DFT results

* C16H12N8Se2 in P-1, at 1.5 GPa: PET-MAD-S 1.6+D3(BJ) (machine-learned potential) volume 10 Å³ per atom
* Li6PO5Br in F-43m: DD-RSH-CAM theoretical smallest direct gap 9.060 eV
* Cs2HfO3 in Cmce: MACE-MPA-0 (machine-learned potential) energy relative to the P21/c structure -24.02 meV/atom
* RuCo2PtRh2Al6 in Pmm2: PET-OMat-S (machine-learned potential) lowest optical phonon at the zone centre (negative if imaginary) 92.88 cm⁻¹
* ordered Ga0.5Al0.5N in C2/m: PET-OMAD-S+D3(BJ) (machine-learned potential) volume 11 Å³ per atom
* ZnGa2O4 in Cmcm: HSE06 theoretical smallest direct gap 3.829 eV, median energy of the optical transitions 11.27 eV
* MnRhNiAl in Pmmm: LDA magnetocrystalline anisotropy (positive for an easy axis) -0.094 meV/atom, magnetocrystalline anisotropy per volume (positive for an easy axis) -1.236 MJ/m³, orbital moment of the most magnetic element 0.018 μB, Poisson's ratio (Hill average) 0.340, longitudinal speed of sound in a polycrystal 6.099 km/s, transverse speed of sound in a polycrystal 3.002 km/s
* BaNb2O6 in Pmma, -1.2% biaxial strain in the (001) plane: r²SCAN volume 14 Å³ per atom [observed: unstrained BaNb2O6 (P21/c): volume = 13.86 Å³/atom (diffraction)]
* Co6HfTaTiSi6 in Fmm2: PBEsol density of states within about 0.4 eV of the Fermi level 0.564 states/eV per atom
* IrSn in Pm-3m: r²SCAN formation energy 0.1 eV per atom
* fluorite-type PbO2: r²SCAN volume 13 Å³ per atom [observed: PbO2 (P42/mnm): volume = 13.88 Å³/atom (diffraction)]
* EuPd5 in P6/mmm: PET-OMat-S (machine-learned potential) elastic constant C44 47.64 GPa, Poisson's ratio (Hill average) 0.321, longitudinal speed of sound in a polycrystal 4.198 km/s, transverse speed of sound in a polycrystal 2.156 km/s, elastic Debye temperature 270.9 K
* Nb2CrSi6 in C222: r²SCAN density 5.492 g/cm³, mean distance to the nearest neighbour 2.503 Å, lattice constant a 4.633 Å, lattice constant b 8.206 Å, lattice constant c 6.463 Å, mean distance from the Nb site to its 10 nearest neighbours 2.661 Å
* In2CoNiBi2 in R3m: PBEsol formation energy 0.0 eV per atom
* Y3CoZn2 in P4/mmm, at 3 GPa: PBEsol lattice constant a 3.379 Å, lattice constant c 10.35 Å, density 6.411 g/cm³, mean distance to the nearest neighbour 2.918 Å, shortest distance from Co to its first shell of neighbours 2.862 Å, longest distance from Co to its first shell of neighbours 2.862 Å
* FeCoPI, 2D slab, +1% biaxial strain in its plane: rSCAN density of states within about 0.2 eV of the Fermi level 0.605 states/eV per atom
* stannite-type CuMn2InSe4 in I-42m, -0.5% uniaxial strain along [110]: r²SCAN largest spin moment on one atom 4.352 μB, energy relative to the unstrained cell 0.103 meV/atom, uniaxial stress, positive in tension -0.263 GPa
* ScGeBiTe4, sheet: LDA (remark: doubtful) electron affinity 5.1 eV
* MgY2Ni4Si3 in P-4m2, +0.5% biaxial strain in the (110) plane: r²SCAN density of states within about 0.2 eV of the Fermi level 0.615 states/eV per atom, energy relative to the unstrained cell 0.442 meV/atom, mean in-plane stress, positive in tension 0.972 GPa
* Zr2Co2Cu in C2/c: PBEsol theoretical band gap 0.0 eV
* La2AgSb2O in C2/m: SevenNet-0 (machine-learned potential) volume 26 Å³ per atom
* WAl5 in R32: WC density of states within about 0.2 eV of the Fermi level 0.263 states/eV per atom
* HfAu4Zn in F-43m, on the lattice of HfCu4Zn: OFR2 density of states within about 0.2 eV of the Fermi level 0.206 states/eV per atom
* CdSnZn2Te4 in I-4, -0.75% biaxial strain in the (001) plane: PET-MAD-S 1.6 (machine-learned potential) energy relative to the unstrained cell 0.322 meV/atom, mean in-plane stress, positive in tension -0.199 GPa